Computed values

| Compound | Space group | Case | Theory | Result | experiment |
|---|---|---|---|---|---|
| CuBeO2 | P42/mmc | - | r2SCAN+U | calculated direct band gap 1.72 eV | - |
| Ag2BiIF4 | Pnma | - | DFT-HSE06 | calculated direct band gap 2.60 eV; calculated band gap including spin-orbit coupling 2.49 eV; theoretical density 5.67 g/cm^3; energy relative to competing phases 1 meV atom⁻¹ | - |
| GaTiTeSeSCl | P-3m1 | - | r2SCAN+D4 | calculated direct band gap 0.43 eV | - |
| ZrAuGa | F-43m | - | DFT-r2SCAN | calculated direct band gap 0.88 eV | - |
| Co4(HPO2Cl)(H2PO2)3Cl4·4H2O | P1 | - | r2SCAN+U+rVV10 | calculated direct band gap 3.64 eV | - |
| Cu3WAsSe3 | Cmc21 | no spin | DFT-r2SCAN | calculated direct band gap 1.29 eV | - |
| Ag4MoTeO8 | F-43m | - | DFT-r2SCAN | calculated direct band gap 0.55 eV | - |
| Li4(BH4)(NH2)3 | I213 | - | DFT-HSE06 | calculated direct band gap 5.30 eV | - |
| Sr2GeAs4 | I-42d | - | DFT-HSE06 | calculated direct band gap 0.75 eV | - |
| Hf2TiO6 | P21/c | - | r2SCAN0 | calculated direct band gap 6.08 eV; calculated band gap including spin-orbit coupling 6.06 eV; theoretical density 8.41 g/cm^3; energy relative to competing phases 38 meV atom⁻¹ | - |
| CaMgSnS4 | Pnma | - | DFT-HSE06 | calculated direct band gap 3.43 eV | - |
| KCuThSeS2 | Cmcm | - | DFT-HSE06 | calculated direct band gap 2.82 eV; calculated band gap including spin-orbit coupling 2.80 eV; theoretical density 4.91 g/cm^3; energy relative to competing phases 1 meV atom⁻¹ | - |
| MoB2O6 | P2/m | - | DFT-r2SCAN | calculated direct band gap 2.64 eV | - |
| CuCd2GaTe4 | I-42m | - | HSE06+D3 | calculated direct band gap 1.51 eV; calculated band gap including spin-orbit coupling 1.23 eV; theoretical density 6.06 g/cm^3; energy relative to competing phases 22 meV atom⁻¹ | - |
| Li2NiTeO6 | P-31c | - | DFT-HSE06 | calculated direct band gap 3.39 eV; calculated band gap including spin-orbit coupling 3.37 eV | - |
| ZnMnF6 | R-3 | - | DFT-HSE06 | calculated direct band gap 4.90 eV | - |
| LuBi3O6 | P-1 | - | r2SCAN+U | calculated direct band gap 0.72 eV | - |
| Ca3TeSeS | P63mc | - | DFT-HSE06 | calculated direct band gap 3.05 eV; calculated band gap including spin-orbit coupling 1.87 eV | - |
| InGaN2 | R3m | - | DFT-HSE06 | calculated direct band gap 1.28 eV; calculated band gap including spin-orbit coupling 1.27 eV; theoretical density 6.59 g/cm^3; energy relative to competing phases 129 meV atom⁻¹ | In0.5Ga0.5N (alloy, wurtzite, P63mc): band gap 1.75 eV (film, 295 K, optical absorption) |
| GaAl3O6 | R-3 | - | DFT-HSE06 | calculated direct band gap 6.99 eV; calculated band gap including spin-orbit coupling 6.93 eV; theoretical density 4.68 g/cm^3; energy relative to competing phases 16 meV atom⁻¹ | GaAl3O6 (alloy, R-3c): band gap 7.88 eV (film, XPS energy-loss onset) |
| SrY3Si8CN13 | P3 | - | r2SCAN0 | calculated direct band gap 5.48 eV; calculated band gap including spin-orbit coupling 5.46 eV; energy relative to competing phases 14 meV atom⁻¹ | - |
| TaW2MoTcO15 | R3c | - | DFT-HSE06 | calculated direct band gap 2.42 eV | - |
| WSeCl4 | I4 | - | r2SCAN+rVV10 | calculated direct band gap 1.98 eV | - |
| BiSc3(BO3)4 | C2/c | - | DFT-HSE06 | calculated direct band gap 5.43 eV; calculated band gap including spin-orbit coupling 4.32 eV | - |